Within r2SCAN, Sc4P3S (No. 65) (-0.8% isotropic strain within the (100) plane) is found to have a density of electronic states g(E) within roughly 0.2 eV on either side of the Fermi level of 0.208 states/eV per atom, an energy difference ΔE with respect to the unstrained lattice of 1.634 meV per atom and an average in-plane normal stress (+ tensile, − compressive) of -1.815 GPa.

Within PBEsol, A15 V3Au (uniaxially strained by -1% along [110]) is found to have a density of electronic states g(E) within roughly 0.2 eV on either side of the Fermi level of 1.745 states/eV per atom, an energy difference ΔE with respect to the unstrained lattice of 0.659 meV per atom and a σ (uniaxial, tension positive) of -1.668 GPa.

Ti2ZnN MAX phase (strained +2.25% in shear between [0001] and [11-20]) was studied in PBEsol, where its density of electronic states g(E) within roughly 0.2 eV on either side of the Fermi level equals 0.539 states/eV per atom, its energy difference ΔE with respect to the unstrained lattice equals 1.806 meV per atom and its shear stress equals 1.974 GPa.

Within PBEsol, neptunium (No. 129) (+3.6% isotropic strain within the (001) plane) is found to have a density of electronic states g(E) within roughly 0.2 eV on either side of the Fermi level of 2.761 states/eV per atom, a mean Fermi velocity ⟨vF⟩ of 1.729 10⁵ m/s, an energy difference ΔE with respect to the unstrained lattice of 61.41 meV per atom and an average in-plane normal stress (+ tensile, − compressive) of 12.68 GPa.

Within LDA (VWN), Ag2SnSTe2 (No. 156) (keeping the In2SnSTe2 lattice) is found to have a density of electronic states g(E) within roughly 0.2 eV on either side of the Fermi level of 0.770 states/eV per atom.

Cr3Fe (No. 63) (-2.4% isotropic strain within the (001) plane) was studied in MVS (remark: doubtful: the cells may be in different spin or electronic states, so their differences needn't come from the stated change), where its density of electronic states g(E) within roughly 0.2 eV on either side of the Fermi level equals 0.861 states/eV per atom.

Within GAM, titanium diselenide (No. 166) (at p = 4 GPa) is found to have a density of electronic states g(E) within roughly 0.2 eV on either side of the Fermi level of 0.365 states/eV per atom and a mean Fermi velocity ⟨vF⟩ of 4.134 10⁵ m/s.

Within WC, Hf2CN (No. 12) (at p = 4.5 GPa) is found to have a density of electronic states g(E) within roughly 0.2 eV on either side of the Fermi level of 0.225 states/eV per atom.

Within HSE06, Rb2KHg3Bi2 (No. 166) is found to have a density of electronic states g(E) within roughly 0.2 eV on either side of the Fermi level of 0.588 states/eV per atom.

Within HSE12+SOC, Au5Zn4Al (No. 123) (keeping the Pd5Zn4Al lattice) is found to have a density of electronic states g(E) within roughly 0.2 eV on either side of the Fermi level of 0.179 states/eV per atom.

Within LDA, NbMnNiAl (No. 216) (keeping the NbMnIrAl lattice) is found to have a density of electronic states g(E) within roughly 0.2 eV on either side of the Fermi level of 0.873 states/eV per atom, a mean Fermi velocity ⟨vF⟩ of 2.651 10⁵ m/s and a largest local spin magnetic moment μ_spin of 0.000 μB.

Within r2SCAN+D3(BJ), neodymium tritelluride (No. 63) is found to have a density of electronic states g(E) within roughly 0.2 eV on either side of the Fermi level of 0.262 states/eV per atom, a spin polarisation of the electronic states near the Fermi level of 25.35 % and a largest local spin magnetic moment μ_spin of 2.783 μB.

Within AM05, Ti3SiB (No. 63) (at p = 6 GPa) is found to have a density of electronic states g(E) within roughly 0.2 eV on either side of the Fermi level of 0.713 states/eV per atom.

Within r2SCAN, scandium phosphide (No. 187) (uniaxially strained by -3% along [11-20]) is found to have a density of electronic states g(E) within roughly 0.2 eV on either side of the Fermi level of 0.082 states/eV per atom, an energy difference ΔE with respect to the unstrained lattice of 8.289 meV per atom and a σ (uniaxial, tension positive) of -4.475 GPa.

Mn6Cu2In (No. 71) was studied in BLYP (remark: not the ground state; doubtful), where its density of electronic states g(E) within roughly 0.2 eV on either side of the Fermi level equals 0.778 states/eV per atom.

Within r2SCAN, Au2HgSnS2Te2 (No. 42) is found to have a density of electronic states g(E) within roughly 0.2 eV on either side of the Fermi level of 0.085 states/eV per atom.

In2CuSb (No. 38) was studied in OFR2 (remark: doubtful), where its density of electronic states g(E) within roughly 0.2 eV on either side of the Fermi level equals 0.315 states/eV per atom.

Zr3MoC4 (No. 139) (keeping the Ti3MoC4 lattice) was studied in r2SCAN+SOC, where its density of electronic states g(E) within roughly 0.2 eV on either side of the Fermi level equals 0.291 states/eV per atom.

Within r2SCAN, Ca6Bi2O (No. 225) is found to have a density of electronic states g(E) within roughly 0.2 eV on either side of the Fermi level of 0.762 states/eV per atom.

Within PBEsol+SOC, LaCo2Zn2 (I4/mmm) is found to have a density of electronic states g(E) within roughly 0.2 eV on either side of the Fermi level of 0.734 states/eV per atom.

L12 Fe3Ga (uniaxially strained by -0.75% along [111]) was studied in LDA (VWN), where its density of electronic states g(E) within roughly 0.2 eV on either side of the Fermi level equals 0.647 states/eV per atom, its mean Fermi velocity ⟨vF⟩ equals 2.555 10⁵ m/s, its spin polarisation of the electronic states near the Fermi level equals 5.18 % and its largest local spin magnetic moment μ_spin equals 2.258 μB. Experiment gives unstrained Fe3Ga (Fm-3m) an ordered moment of 1.5 μB (for Fe, 298 K, site A).

Within r2SCAN, ScRhIn5 (No. 123) (uniaxially strained by -0.5% along [100]) is found to have a density of electronic states g(E) within roughly 0.2 eV on either side of the Fermi level of 0.296 states/eV per atom, an energy difference ΔE with respect to the unstrained lattice of 0.241 meV per atom and a σ (uniaxial, tension positive) of -0.595 GPa.

NiPtAl2 (No. 123) (keeping the RhPtAl2 lattice) was studied in r2SCAN, where its density of electronic states g(E) within roughly 0.2 eV on either side of the Fermi level equals 0.455 states/eV per atom, its mean Fermi velocity ⟨vF⟩ equals 6.238 10⁵ m/s and its largest local spin magnetic moment μ_spin equals 0.000 μB.

TlAs2 (No. 191) was studied in PBEsol, where its density of electronic states g(E) within roughly 0.2 eV on either side of the Fermi level equals 0.440 states/eV per atom and its mean Fermi velocity ⟨vF⟩ equals 10.27 10⁵ m/s.

Within v2-sregTM, Zr6SnPb (No. 200) is found to have a density of electronic states g(E) within roughly 0.2 eV on either side of the Fermi level of 1.426 states/eV per atom.

Ti4InN2S (No. 187) was studied in PBEsol, where its density of electronic states g(E) within roughly 0.2 eV on either side of the Fermi level equals 0.514 states/eV per atom, its isotropic shear modulus μ (Hill approximation) equals 112.2 GPa, its Young's modulus E in the Hill approximation equals 275.9 GPa, its c11 equals 310.0 GPa, its c12 equals 90.46 GPa and its c13 equals 105.1 GPa.

Cu3AuSn6 (R-3m) was studied in HSEsol, where its density of electronic states g(E) within roughly 0.2 eV on either side of the Fermi level equals 0.350 states/eV per atom.

Within PBEsol, GaCoF6 (No. 148) (at p = 10 GPa) is found to have a density of electronic states g(E) within roughly 0.2 eV on either side of the Fermi level of 0.729 states/eV per atom, a spin polarisation of the electronic states near the Fermi level of -100 % and a largest local spin magnetic moment μ_spin of 3.108 μB.

Within PBEsol+SOC, CoCu (No. 156) is found to have a density of electronic states g(E) within roughly 0.2 eV on either side of the Fermi level of 0.641 states/eV per atom, a largest local spin magnetic moment μ_spin of 1.559 μB and a largest orbital moment magnitude on any atom of 0.072 μB.

Within PBEsol, Cu3CaTe4 (No. 215) is found to have a density of electronic states g(E) within roughly 0.2 eV on either side of the Fermi level of 0.743 states/eV per atom.

Within vdW-DF2, ScTiPd6 (P4/mmm) (+2% biaxial strain in the (001) plane) (remark: doubtful) is found to have a density of electronic states g(E) within roughly 0.2 eV on either side of the Fermi level of 0.393 states/eV per atom.

Within MS2, PtNi (R-3m) is found to have a density of electronic states g(E) within roughly 0.2 eV on either side of the Fermi level of 0.407 states/eV per atom, a mean Fermi velocity ⟨vF⟩ of 7.126 10⁵ m/s, a spin polarisation of the electronic states near the Fermi level of -5.49 % and a largest local spin magnetic moment μ_spin of 1.098 μB. As measured, Ni0.5Pt0.5 (alloy, Fm-3m) has an ordered moment of 0.28 μB (for Ni, magnetic diffuse neutron scattering).